First-principles data

Within HSE, a sheet of Hf4Se4TeS3 (remark: doubtful) is found to have an EA of 4.9 eV.

B20 CoSi (No. 198) was studied in revPBE, where its formation energy per atom equals -0.5 eV/atom. Measurements on it find a formation enthalpy of -100.5 kJ/mol (cubic).

Within rVV10, ZnWO4 (P2/c) is found to have an average volume per atom of 11 A^3/atom. Measurements on it find a volume of 11.07 Å³/atom (293 K, diffraction).

GaAlB2N4 (No. 8) was studied in MACE-MPA-0 (machine-learned potential), where its average volume per atom equals 8 A^3/atom.

low kalsilite (KAlSiO4) ((0001) plane strained biaxially by +2%, remaining dimensions unchanged) was studied in GGA-PBEsol, where its lowest zone-center optical phonon frequency (negative if imaginary) equals 51.40 cm-1, its ⟨ε_∞⟩ equals 2.443, its long-wavelength refractive index n_∞ averaged over polarisation directions equals 1.563 and its signed birefringence (n_ε − n_ω) equals -0.008. Experiment gives unstrained KAlSiO4 (kalsilite, P63) a refractive index of 1.542 (at 589 nm) and a size of the birefringence of 0.005 (at 589 nm).

Within r²SCAN, SbFeNi2O6 (R3) is found to have a magnetic moment of 0.5 μB/atom.

ordered FeSn0.5Si0.5 (No. 187) was studied in LDA (remark: doubtful: it includes the strain energy of another functional's geometry), where its formation energy per atom equals -0.2 eV/atom.

ordered W0.5Mo0.5N (No. 194) (biaxially strained by +1.5% in the (0001) plane) was studied in PET-OMat-S (machine-learned potential), where its lowest zone-center optical phonon frequency (negative if imaginary) equals 74.21 cm-1.

Ru3Co6Ni5 (No. 156) was studied in GGA-PBEsol, where its magnetic moment equals 0.7 μB/atom.

cubic SrHfO3 (No. 221) was studied in r²SCAN0, where its computed bandgap equals 6.5 eV. Experimentally, it has a band gap of 6.1 eV (cubic perovskite).

PbZn2SSe2 (No. 164) was studied in GGA-PBE, where its C33 equals 113.0 GPa and its C44 equals 29.07 GPa.

Within GGA-PBEsol, a two-dimensional (2D) nanosheet of ordered Hf0.5Ti0.5S3 (biaxially strained in plane by -2%) is found to have a computed lowest direct band-gap energy E_dir of 0.243 eV.

Within PBE+D4, rock salt LiCl is found to have an average volume per atom of 17 A^3/atom. When it is measured, the volume is 17.00 Å³/atom (diffraction).

Sn3Se2Te (No. 164) (biaxially strained by -1.5% in the (0001) plane) was studied in SevenNet-0 (machine-learned potential), where its energy relative to the unstrained structure equals 1.755 meV atom⁻¹ and its mean in-plane stress (negative in compression) equals -0.656 GPa.

Within PET-OMat-S (machine-learned potential), ordered Hf0.5Zr0.5N (No. 12) (shear strain of +3.6% between the [100] and [010] directions) is found to have an energy relative to the unstrained structure of 5.873 meV atom⁻¹ and a shear component of the stress tensor of 4.399 GPa.

CoAgSnSb (No. 31) was studied in GGA-PBE, where its average volume per atom equals 20 A^3/atom.

HfZr3C3N (No. 160) (biaxially strained by +2.4% in the (0001) plane) was studied in r²SCAN, where its computed bandgap equals 0.0 eV.

Within EAM (force field), Pt2NiCu3 (P-3m1) (-2% biaxial strain in the (0001) plane) is found to have an average volume per atom of 12 A^3/atom.

ordered In0.5Ga1.5O3 (No. 146) (biaxially strained by -1.5% in the (0001) plane) was studied in LDA, where its lattice parameter a equals 5.014 Å, its c lattice constant equals 13.74 Å, its ρ equals 6.995 g/cm³, its nearest-neighbor distance averaged over all atoms equals 1.927 Å, its shortest center-to-vertex distance in the In coordination polyhedron equals 2.057 Å and its largest In–ligand distance in the first coordination shell equals 2.237 Å.

TiSi3O8 (No. 156) (biaxially strained by +1.5% in the (10-10) plane) was studied in GLLB-SC, where its computed lowest direct band-gap energy E_dir equals 6.654 eV.

Pb2CdSn3Te6 (No. 123) (under uniaxial strain of +0.5% in the [110] direction) was studied in HSE, where its computed bandgap equals 0.0 eV.

LiBiHfTiO6 (No. 216) (at 3 GPa) was studied in r²SCAN, where its lattice parameter a equals 7.877 Å, its ρ equals 7.316 g/cm³, its nearest-neighbor distance averaged over all atoms equals 2.102 Å, its shortest center-to-vertex distance in the Hf coordination polyhedron equals 2.019 Å, its largest Hf–ligand distance in the first coordination shell equals 2.019 Å and its volumetric change equals -1.516 %.

Within GGA-PBE, a two-dimensional (2D) nanosheet of MoO3 (uniaxial strain of +1% in the sheet plane, transverse to the shortest primitive vector) is found to have an energy relative to the unstrained structure of 0.313 meV atom⁻¹.

Within LDA, ε-InSe is found to have a modulus of rigidity (Hill average) of 15.41 GPa, a Hill-averaged Young's modulus of 39.32 GPa, a C11 of 70.50 GPa, a C12 of 24.36 GPa, a C13 of 15.32 GPa and a C33 of 33.56 GPa.

YSc2InN4 (P2/m) (+1% uniaxial strain along [001]) was studied in GGA-PBE, where its lowest zone-center optical phonon frequency (negative if imaginary) equals 108.8 cm-1.

Within GGA-PBE, HfZr2TiO8 (No. 21) (remark: doubtful: it includes the strain energy of another functional's geometry) is found to have a formation energy per atom of -3.4 eV/atom.

Cs2MnS2 (No. 72) was studied in WC, where its maximum site-projected spin moment equals 4.281 μ_B.

Within r²SCAN+rVV10, CuSnO2 (P4mm) is found to have a mean Fermi speed of 5.050 10⁵ m/s.

ordered WSe1.5S0.5 (No. 8) (biaxially strained by +2.4% in the (001) plane) was studied in r²SCAN+D3(BJ), where its largest W–ligand distance in the first coordination shell equals 2.551 Å and its lattice strain perpendicular to the (001) planes equals -1.330 %.

Within GGA-PBEsol, ordered Ta0.75Nb0.25C (No. 65) (under uniaxial strain of -3% in the [010] direction) is found to have a density of states within about 0.2 eV of the Fermi energy of 0.330 states/eV per atom.

Ni2PdCuSn4 (No. 10) was studied in WC, where its computed bandgap equals 0.0 eV.

Within SevenNet-0+D3(BJ) (machine-learned potential), Ga4TeSeS2 (P3m1) is found to have a formation energy per atom of -0.5 eV/atom.